Calculations on LiBeGeO3 (P-1) with hybrid DFT (HSE06) yield a calculated VBM–CBM gap of 5.51 eV.
With r²SCAN+U+rVV10, we obtain for LiV2O5 (Cmc21) a crystallographic density Dx of 3.18 g/cm^3 and an energy above the convex hull of competing phases of 56 meV atom⁻¹.
With r²SCAN+rVV10, we obtain for RbAuI2 (Pa-3) a formation enthalpy of -0.84 eV atom⁻¹.
With rev-vdW-DF2, we obtain for RhSeI (P63mc) a formation enthalpy of -0.28 eV atom⁻¹.
Calculations on BeV2O6 (C2/c) with PET-MAD corrected by r²SCAN, by heating in classical dynamics yield a temperature of the first symmetry change of the time-averaged structure in molecular dynamics with a DFT-corrected potential of 375 K.
With DFT (r2SCAN), we obtain for orthorhombic chromium monoboride a formation enthalpy of -0.41 eV atom⁻¹. Experiment gives it a formation enthalpy of -75.4 kJ/mol (orthorhombic).
Calculations on AgF2 (P41212) with hybrid DFT (HSE06) yield a site magnetic moment (max.) of 0.60 μ_B and a saturation magnetization of 0.00 T. Measurements on AgF2 (Pbca) find an ordered moment of 0.7 μB (powder, for Ag, neutron diffraction).
With DFT-PBE, we obtain for YCu4Al8 (I4/mmm) a mean atomic volume of 15.4 Å³ per atom.